DFT results

Q: What does PET-MAD-S 1.6 (machine-learned potential) give for Mo5Ta3 (P4mm, tetragonal)?
A: The bulk modulus B0 is 176 GPa.

Task: estimate the r²SCAN result for Al3GaO6 (Pc) (+2% uniaxial strain along [010]) (remark: without LO-TO splitting).
Answer: top zone-centre optical mode 769 1/cm

Task: estimate the MACE-MPA-0 (machine-learned potential) result for Mo3AlGa2Sb3 (Fmm2).
Answer: cell volume per atom 17.4 A^3/atom

Q: What does r2SCAN+rVV10 give for PdSi2 (Pnnm, orthorhombic)?
A: The density of states within about 0.2 eV of the Fermi energy is 0.291 states/eV per atom.

Task: estimate the HSE result for Li2MgTe4Th (P2/m, monoclinic).
Answer: calculated bandgap energy 1.54 eV

Q: What does GGA-PBEsol give for In4P2AsSb (P-42m)?
A: The Voigt–Reuss–Hill shear modulus is 25.75 GPa, the isotropic Young's modulus in the Voigt–Reuss–Hill (VRH) scheme is 66.97 GPa, the c11 is 78.33 GPa, the c12 is 44.62 GPa, the c13 is 44.37 GPa and the c33 is 79.99 GPa.

Task: estimate the DFT-LDA result for PbZn3SSe3 (Pmm2) (remark: without LO-TO splitting).
Answer: top zone-centre optical mode 300 1/cm

Task: estimate the LAK result for MnP-type NiSi (+1.5% biaxial strain in the (001) plane).
Answer: calculated bandgap energy 0.00 eV
Experiment gives unstrained NiSi (Pnma) a band gap of 0 eV (a metal, no gap).